formula	space group	experiment	functional	remark	atomic volume [Å3/atom]
tetragonal La4Ag3Cu	P4/mmm	-	PET-OMat-S (machine-learned potential)	-	27
monoclinic CoRh3Pt2Al8	Cm	-	SevenNet-l3i5 (machine-learned potential)	-	15
cubic barium fluoride	-	volume = 19.86 Å³/atom (diffraction)	PET-MAD-S 1.6 (machine-learned potential)	-	20
Ag2GeS3	Cc	Ag2GeS3 (Cmc21): volume = 22.06 Å³/atom (diffraction)	DFT (PBEsol)	-	22
tetragonal MgLa4Cu	P4/mmm	-	DFT (r2SCAN)	-	31
YNiAl3	Pnma	-	DFT (PBEsol)	-	17
monoclinic Hf2PtS2Te3Se	Cm	-	r2SCAN+D3(BJ)	-	27
orthorhombic V2ZnHg3Ga2	Fmmm	-	hybrid DFT (HSE06)	-	17
trigonal Nb3VN4	P3m1	-	DFT (PBEsol)	-	12
W4ZrTiMo2S16	Amm2	-	rev-vdW-DF2	-	19
monoclinic Zn2Si2P3Sb	C2	-	DFT (r2SCAN)	-	21
TaRhCuNi3	R3m	-	DFT (r2SCAN)	-	12
tetragonal ScNi4As2	P42/mnm	-	DFT (r2SCAN)	-	13
tetragonal LaYC4	P4/nmm	-	DFT (PBEsol)	-	15
monoclinic ordered ZrTe1.25S0.75	Cm	-	rVV10	-	29
AlGa5PAs2Sb3	Cm	-	MACE-MPA-0 (machine-learned potential)	-	26
tetragonal Zr2CrZn	P4/mmm	-	r2SCAN+rVV10	-	18
triclinic TaNb2Mo3Co15Pt3	P1	-	DFT (r2SCAN)	doubtful	12
Al2Ga2Se3S2	Cm	-	MACE-MPA-0 (machine-learned potential)	-	21
tetragonal Sc4Co3RuC8	I-42m	-	DFT (PBEsol)	-	10
tetragonal YCu4P2	P42/mnm	-	PET-OMat-S (machine-learned potential)	-	14
orthorhombic NaTe	Pbam	-	SG4	-	27
monoclinic InAl4GaSe5S	Cm	-	PET-OMAD-S+D3(BJ) (machine-learned potential)	-	23
cubic ordered Al0.75Ga0.25Sb	P-43m	-	PET-MAD-S 1.6 (machine-learned potential)	-	29
orthorhombic Hf2PtSi3	Fmmm	-	PET-OMat-S (machine-learned potential)	-	17
rhombohedral BiAs3	R-3m	-	DFT (r2SCAN)	doubtful: it relaxed to a cell whose proportions differ from the given one's by over 8%	27
cubic ytterbium hexaboride	Pm-3m	-	DFT (r2SCAN)	-	10
orthorhombic bismuth niobate	Cmc21	BiNbO4 (P-1): volume = 13.55 Å³/atom (diffraction)	hybrid DFT (HSE06)	-	14
cubic W3Au	Pm-3n	-	EAM (force field)	-	17
monoclinic La6As3BiSb2	C2/m	-	SevenNet-l3i5 (machine-learned potential)	-	33
monoclinic BaScCuSe3	P21/m	-	DFT (r2SCAN)	-	25
rhombohedral sodium zirconium chloride	R-3	-	r2SCAN+D3(BJ)	-	26